Computed values

According to PBE+D3(BJ), Bi2 S3 (R-3m) (uniaxial strain ε = -2% along [11-20]) has a lattice parameter c of 27.56 angstrom, a ρ of 6.768 g/cm3, an average nearest-neighbour interatomic distance of 2.767 angstrom, a minimum first-shell coordination distance d_min of S of 2.720 angstrom, a largest S–ligand distance in the first coordination shell of 2.962 angstrom and a ⟨ε⊥⟩ of 0.650 %. When unstrained Bi2 S3 (bismuthinite, Pnma) is measured, the density is 6.808 g/cm³ (299 K, X-ray cell volume).
According to MACE-MPA-0 (machine-learned potential), Ge9 Si5 (R3m) (+1.6% (0001) biaxial strain) has an E_strain of 5.667 meV per atom and a mean in-plane stress σ∥ (positive = tensile) of 2.474 GPa.
At the DFT-PBEsol level, a freestanding sheet of Bi2 Se3 shows a min. optical phonon freq. at Γ (imag. as negative) of 40.75 1/cm.
According to DFT (r2SCAN), Zr2AlN (P63/mmc) (remark: doubtful: it includes the strain energy of another functional's geometry) has an enthalpy of formation of -1.23 eV/atom.
At the DFT-PBEsol level, S2 Sn1 (Fd-3m) shows a computed energy gap of 1.06 eV. In experiments on S2 Sn1 (phase not stated), the band gap is 2.18 eV (bulk).
According to DFT (LDA), Al1 O3 Sc1 (Cm) has an average electron effective mass of 0.78 m₀.
At the EAM (force field) level, Cu (Fm-3m) shows a modulus of rigidity (Hill average) of 47.95 GPa, a Hill-averaged Young's modulus of 128.9 GPa, an elastic constant C11 of 170.0 GPa, an elastic constant C12 of 121.8 GPa, an elastic constant C44 of 75.80 GPa and a Poisson's ratio from the Hill-averaged bulk and shear moduli of 0.344. Experiment gives it a shear modulus of 48.3 GPa (293 K, 99.9% purity), a Young's modulus of 124 GPa (wire), a C11 of 170 GPa (single crystal, 300 K, ultrasonic pulse-echo), a C12 of 121.4 GPa (cubic, single crystal, 298 K), a C44 of 75.4 GPa (single crystal, 298 K, adiabatic) and a Poisson's ratio of 0.34 (isotropic).
According to DFT-PBE, MgGeN2 (R3m) has a min. optical phonon freq. at Γ (imag. as negative) of 154.0 1/cm.
According to DFT (r2SCAN), a freestanding sheet of As1 Cr1 S4 (biaxially strained in plane by +0.75%) (remark: not the ground state) has an E_vac − E_VBM of 6.33 eV.
According to PBE+D3(BJ), Mo1 S4 Se4 W3 (P3m1) has a hole effective mass mh* harmonically averaged over directions of 0.764 m₀.
According to HSE06@PBE, 2H-SiC (P63mc) (started as wurtzite) has a computed smallest direct gap of 5.043 eV. In the lab, SiC (cubic, F-43m) shows a smallest direct gap of 6.0 eV (300 K).
At the DFT-PBEsol level, As1 Fe4 P1 (P4mm) ((001)-plane biaxial strain: +2.4%, cell clamped out of plane) shows an average nearest-neighbour interatomic distance of 2.277 angstrom, a minimum first-shell coordination distance d_min of Fe of 2.243 angstrom and a largest Fe–ligand distance in the first coordination shell of 2.731 angstrom.
According to DFT-PBEsol, ferroelectric orthorhombic ZrO2 (+1% (001) biaxial strain) (remark: without LO-TO splitting) has an ω_max(Γ) of 698 1/cm. Experiment gives unstrained ZrO2 (monoclinic, P21/c) a highest zone-centre phonon of 753 cm⁻¹ (powder, Raman spectroscopy).
According to PBE0@PBE, Al1 B5 N6 (R32) (-2% (0001) biaxial strain) has a computed energy gap of 6.03 eV.
At the DFT-PBEsol level, a sheet of W3Se5S (+1% biaxial strain in its plane) shows an average nearest-neighbour interatomic distance of 2.474 angstrom, a vertical distance between the top and bottom atoms of 3.376 angstrom, a minimum first-shell coordination distance d_min of S of 2.401 angstrom and a largest S–ligand distance in the first coordination shell of 2.401 angstrom.
According to GW (G0W0@PBE), alpha-quartz BeF2 (-0.75% (0001) biaxial strain) has a computed energy gap of 13.00 eV.